* Zr2TiPdSi4 (space group Pm), -3.6% biaxial strain parallel to (001), zero out-of-plane strain: PBE mean distance to the nearest neighbour 2.453 Å, shortest distance from Zr to its first shell of neighbours 2.574 Å, longest distance from Zr to its first shell of neighbours 3.235 Å
* SrPbCrNbO6 (space group F-43m): MACE-MPA-0 (machine-learned potential) volume 13 Å³/atom
* ordered In0.5Ga0.5S0.5Se0.5, two-dimensional structure: HSEsol calculated band gap 2.1 eV
* ordered Nb0.25Ta0.75Si (space group Pmm2): PBEsol (remark: doubtful: it includes the strain energy of another functional's geometry) formation energy -0.4 eV/atom
* Sr4PtO6 (space group R-3c), +2% uniaxial deformation along [1-100]: PBEsol volume 15 Å³/atom; vs experiment: unstrained Sr4PtO6 (R-3c): volume 14.81 Å³/atom (diffraction)
* Sc2AlAs3 (space group P-6m2): rSCAN density of states within about 0.2 eV of the Fermi level 0.165 states/eV per atom
* SnGe2N4 (space group Imma), +2% biaxial strain in the (001) plane, other dimensions held: PBEsol calculated smallest direct gap 0.334 eV
* AuSn8Sb (space group C222), +0.75% (001) biaxial strain: r2SCAN lattice constant a 6.560 Å, lattice constant b 12.68 Å, lattice constant c 6.680 Å, density 7.581 g/cm³, mean distance to the nearest neighbour 2.938 Å, shortest distance from Au to its first shell of neighbours 2.877 Å
* Pt (space group Fm-3m): PBEsol elastic constant C44 81.07 GPa, Poisson's ratio (Hill average) 0.391, longitudinal speed of sound in a polycrystal 4.207 km/s, transverse speed of sound in a polycrystal 1.780 km/s, elastic Debye temperature 243.0 K; vs experiment: C44 73.4 GPa (single crystal, 300 K, inelastic X-ray scattering), Poisson's ratio 0.39, longitudinal speed of sound 4075 m/s, or 4.075 km/s (fcc), transverse speed of sound 1.67 km/s (polycrystal, 293 K), Debye temperature 240 K (compiled low-temperature limit)
* rutile WO2 (space group P4_2/mnm), -0.8% (001) biaxial strain: PBEsol lattice constant a 4.925 Å, lattice constant c 2.694 Å, density 10.97 g/cm³, mean distance to the nearest neighbour 1.957 Å, shortest distance from O to its first shell of neighbours 1.957 Å, longest distance from O to its first shell of neighbours 2.035 Å; vs experiment: unstrained WO2 (δ, P21/c): density 10.82 g/cm³ (theoretical (X-ray) density)
* Mo3Co (space group P4/mmm): LDA (VWN) calculated band gap 0.0 eV
* ordered Mg0.8Cd0.2O (space group Immm), at p = 8 GPa: PBEsol (remark: without LO-TO splitting) highest zone-center phonon frequency 639 cm-1
* PbTi2HfO6 (space group P4/mmm): PBEsol net magnetic moment 0.0 μB/atom
* HfSnO4 (space group Cmmm), -0.5% uniaxial strain along [001]: PBE0@PBE calculated smallest direct gap 4.675 eV
* SrCu2Sb2 (space group P4/nmm), -1% (001) biaxial strain: r2SCAN density of states within about 0.2 eV of the Fermi level 0.275 states/eV per atom, energy relative to the unstrained cell 1.679 meV/atom, mean in-plane stress, positive in tension -1.084 GPa
* ordered Hf0.5Zr0.5GeO4 (space group I-4): PBE mean electron effective mass 0.82 m_e
* AuCuSn2 (space group Imm2), +1.5% biaxial strain in the (100) plane: PBE lattice constant a 4.274 Å, lattice constant b 10.86 Å, lattice constant c 7.550 Å, density 9.443 g/cm³, mean distance to the nearest neighbour 2.714 Å, shortest distance from Au to its first shell of neighbours 2.713 Å
* WVO4 (space group Cmmm), -1% (001) biaxial strain: LDA longest distance from V to its first shell of neighbours 1.913 Å, strain normal to the (001) plane 0.877 %
* Sn3S4Se2, two-dimensional structure, -0.75% in-plane uniaxial strain perpendicular to the shortest lattice vector: PBEsol mean electron effective mass 0.34 m_e
* Ga4PN3 (space group P-43m): PBEsol volume 13 Å³/atom
* AgZn3 (space group P-6m2): optB88-vdW volume 16 Å³/atom
* ordered CsSnBr0.5Cl2.5 (space group I4/mmm): HSE06@PBE calculated smallest direct gap 1.117 eV
* V2SSe3 (space group P3m1), +1% biaxial strain in the (0001) plane: PBE+D3(BJ) net magnetic moment 0.3 μB/atom
* ordered SrHf0.5Ti0.5O3 (space group P4/mmm): PBEsol lattice constant a 5.640 Å, lattice constant c 4.019 Å, density 6.464 g/cm³, mean distance to the nearest neighbour 2.137 Å, shortest distance from Hf to its first shell of neighbours 2.009 Å, longest distance from Hf to its first shell of neighbours 2.047 Å
* Nb3Te4 (space group P63/m), -3% uniaxial strain along [1-100], other dimensions held: r2SCAN density of states within about 0.4 eV of the Fermi level 0.379 states/eV per atom, energy relative to the unstrained cell 7.653 meV/atom, uniaxial stress, positive in tension -3.017 GPa
* Re2Pt2SnSb (space group R3m): PBEsol net magnetic moment 0.4 μB/atom
* InGa2N3 (space group P3m1): PBE lowest optical phonon at the zone centre (negative if imaginary) 85.37 cm⁻¹
* GaScO3 (space group R-3), +1.5% strain along [11-20], no Poisson relaxation: LDA calculated smallest direct gap 4.206 eV
* wurtzite CdSe, +2.4% biaxial strain parallel to (0001), zero out-of-plane strain: PET-OMAD-S (machine-learned potential) lowest optical phonon at the zone centre (negative if imaginary) 36.09 cm⁻¹
* ordered KTa0.5Nb0.5O3 (space group P4/mmm), +4.5% uniaxial deformation along [100]: r2SCAN+SOC calculated band gap 1.9 eV; vs experiment: unstrained KTa0.5Nb0.5O3 (alloy): band gap 3.6 eV
* CdP2SnS6 (space group R3): SCAN calculated band gap 2.1 eV
* ZrGeO4 (space group I-4m2): r2SCAN mean electron effective mass 0.59 m_e